First-principles data

## cubic TaNiSi in F-43m, no. 216, lattice fixed to that of VNiSi
DFT-PBEsol results
density of electronic states g(E) within roughly 0.2 eV on either side of the Fermi level: 0.647 states/eV per atom
average Fermi velocity: 4.219 10⁵ m/s
largest local magnetic moment (spin contribution): 0.000 Bohr magnetons
orientationally averaged unscreened plasma frequency: 5.149 eV
ρ_0λ averaged over transport directions: 8.490 10⁻¹⁶ Ω m²

## trigonal MgCd2ZnO4 in P3m1, no. 156, +2.4% equibiaxial strain in (10-10), other strain components zero
SevenNet-l3i5 (machine-learned potential) results
strain energy: 12.18 meV atom⁻¹
mean in-plane stress σ_∥ (positive = tensile): 5.255 GPa

## monoclinic AgP2 in P2_1/c, no. 14, +1.5% [001]/[010] shear strain
PBE0 results
theoretical minimum direct energy gap: 2.034 eV

## orthorhombic Au in Cmcm, no. 63
DFT-PBE results
density of electronic states g(E) within roughly 0.2 eV on either side of the Fermi level: 0.303 states/eV per atom
average Fermi velocity: 12.61 10⁵ m/s
Hill shear modulus: 21.81 GPa
VRH-averaged elastic modulus E: 62.13 GPa
energy relative to the face-centred cubic (fcc) structure: 11.08 meV atom⁻¹
ν_VRH: 0.424
measured: Au (Fm-3m): shear modulus = 29.27 GPa (single crystal, 0 K, Hill average of measured single-crystal constants), Poisson's ratio = 0.41 (293 K); Au (fcc, Fm-3m): Young's modulus = 79 GPa (293 K, annealed)

## orthorhombic HgMg2S2Se in Imm2, no. 44
SevenNet-0+D3(BJ) (machine-learned potential) results
B_0: 52 GPa

## InAlAsSb in Pmm2
DFT-HSE06 results
theoretical band-gap energy: 0.59 eV

## rhombohedral CdZnAsCl in R3m, no. 160, P = 1.5 GPa
PET-OMAD-S (machine-learned potential) results
cell volume per atom: 24.3 Å^3/atom

## orthorhombic NaZnHCl2 in Pmmm, no. 47, P = 15 GPa
DFT (LDA) results
m_h* (harmonic average over directions): 0.957 m_e

## wurtzite CdS in P6_3mc, no. 186
Stillinger-Weber (force field) results
Hill shear modulus: 41.72 GPa
VRH-averaged elastic modulus E: 101.9 GPa
C11: 118.8 GPa
C12: 34.37 GPa
C13: 30.01 GPa
C33: 123.2 GPa
measured: shear modulus = 15 GPa, Young's modulus = 45 GPa, C11 = 85.8 GPa, C12 = 52.12 GPa (quoted from Bolef et al.), C13 = 47.5 GPa (hexagonal, single crystal, 298 K), C33 = 94.4 GPa (greenockite, single crystal, 298 K)

## YLuO3 in P63/mmc
r2SCAN+rVV10 results
cell volume per atom: 14.6 Å^3/atom

## C, 2D form, biaxial strain ε_∥ = +1%
AIREBO (force field) results
strain energy: 6.668 meV atom⁻¹
avg. in-plane σ_2D (tension > 0): 4.099 N/m

## Mo2SSe3 in P3m1, -0.75% biaxial strain in the (0001) plane
HSE06@PBE results
theoretical minimum direct energy gap: 1.782 eV

## tetragonal Au3In3N2As2 in P4mm, no. 99
PET-MAD-S 1.6 (machine-learned potential) results
cell volume per atom: 19.8 Å^3/atom

## PdNi in R-3m, started as R-3m
DFT (LDA) results
density of electronic states g(E) within roughly 0.2 eV on either side of the Fermi level: 1.756 states/eV per atom
average Fermi velocity: 2.457 10⁵ m/s
near-E_F spin polarization: -66.89 %
largest local magnetic moment (spin contribution): 0.804 Bohr magnetons

## c-BP, -4.5% equibiaxial strain in (111), other strain components zero
PBE0 results
theoretical minimum direct energy gap: 4.368 eV
measured: BP (F-43m): smallest direct gap = 4.25 eV (film, photo- and electroreflectance)

## Zr2Ni8AgGa in R3m
TPSS results
density of electronic states g(E) within roughly 0.4 eV on either side of the Fermi level: 0.761 states/eV per atom

## monoclinic SnSSe in Cc, no. 9, -1.6% [010] uniaxial strain
DFT-r2SCAN results
strain energy: 0.266 meV atom⁻¹
axial stress under uniaxial loading (tensile positive): -0.121 GPa

## hexagonal GaHfAs2F in P-6m2, no. 187
PET-MAD-S 1.6 (machine-learned potential) results
min. optical phonon freq. at Γ (imag. as negative): -50.75 cm^-1

## TlBi in Pm-3m
DFT (LDA) results
density of electronic states g(E) within roughly 0.2 eV on either side of the Fermi level: 0.582 states/eV per atom

## rutile MgF2 in P4_2/mnm, no. 136
DFT-PBEsol results
min. optical phonon freq. at Γ (imag. as negative): 84.09 cm^-1
mean electronic dielectric constant ε_∞: 2.033
direction-averaged n(0): 1.426
birefringence Δn (n_e − n_o): 0.014
measured: electronic permittivity = 1.9 (rutile), refractive index = 1.38 (approximate), size of the birefringence = 0.012 (single crystal, at 589.3 nm)

## orthorhombic HfSi in Cmmm, no. 65
SCAN results
remark: doubtful: it includes the strain energy of another functional's geometry
enthalpy of formation: -0.45 eV atom⁻¹
measured: HfSi (Pnma): formation enthalpy = -142 kJ/mol (298 K)

## VNbSiN in R3m
rSCAN results
density of electronic states g(E) within roughly 0.2 eV on either side of the Fermi level: 0.909 states/eV per atom
average Fermi velocity: 3.055 10⁵ m/s

## hexagonal ordered Pd2Ge0.5Si0.5 in P-6, no. 174, (0001) in-plane biaxial strain of -0.75%
DFT-PBE results
density of electronic states g(E) within roughly 0.4 eV on either side of the Fermi level: 0.229 states/eV per atom
strain energy: 0.879 meV atom⁻¹
mean in-plane stress σ_∥ (positive = tensile): -1.157 GPa

## rhombohedral ordered In0.8Ga0.2Bi in R3m, no. 160, (0001) in-plane biaxial strain of +1.5%
DFT-PBE results
remark: doubtful
density of electronic states g(E) within roughly 0.2 eV on either side of the Fermi level: 0.141 states/eV per atom